First-principles data

* ordered In0.5Ga0.5Se (space group P6_3mc, No. 186), two-dimensional (2D) nanosheet, 1L: DFT (LDA) (remark: doubtful) electron affinity 4.46 eV
* (010)-oriented NbVO5 surface (space group Cm, No. 8), 3.7-Å-thick slab: DFT (r2SCAN) electron affinity 4.61 eV
* AuAlSe2 (space group Pmn2_1, No. 31), two-dimensional (2D) nanosheet, number of layers: 2: DFT (LDA) electron affinity 4.48 eV
* (001)-oriented Si surface, H-terminated 5.4 Å slab: PW91 electron affinity 3.42 eV
* 3R-MoSe2, two-dimensional (2D) nanosheet, 1L: PBE0@PBE electron affinity 3.05 eV
* (100)-oriented CaCdF4 surface (space group Pmmn, No. 59), 5.8-Å-thick slab: PBE0@PBE electron affinity 2.41 eV
* 2H-SiC (space group P63mc), (11-20) surface, 6.2 Å film, hydrogen-capped: WC electron affinity 1.95 eV
* ordered Hf0.5Zr0.5S2 (space group P2/m, No. 10), two-dimensional (2D) nanosheet, 1L: hybrid DFT (HSE06) electron affinity 5.03 eV
* SnSi2Ge3 (space group Imm2), (010) surface, 18.2 Å film, hydrogen-capped: DFT-PBEsol electron affinity 3.70 eV
* (110)-oriented AlSb surface, 8.7-Å-thick slab: hybrid DFT (HSE06) electron affinity 3.98 eV [measured: electron affinity 3.6 eV ((110) face, photoelectric threshold minus the band gap)]
* (11-20)-oriented ordered Mg0.5Cd0.25Zn0.25S surface (space group R-3m, No. 166), 9.2-Å-thick slab: DFT-PBEsol electron affinity 4.33 eV
* (010)-oriented InGaS3 surface (space group Cm, No. 8), 3.8-Å-thick slab: DFT-PBE electron affinity 3.94 eV
* BAs (space group P6_3/mmc, No. 194), two-dimensional (2D) nanosheet, 1L: rVV10 electron affinity 4.20 eV
* (110)-oriented NbP surface (space group I4_1md, No. 109), 8.2-Å-thick slab: DFT-PBE electron affinity 3.91 eV
* Mo2S3Se (space group Cm), sheet, 1 layer: PBE+D3(BJ) (remark: doubtful) electron affinity 4.22 eV
* (100)-oriented LaCuOSe surface (space group P4/nmm, No. 129), 4.1-Å-thick slab: DFT-PBE electron affinity 2.89 eV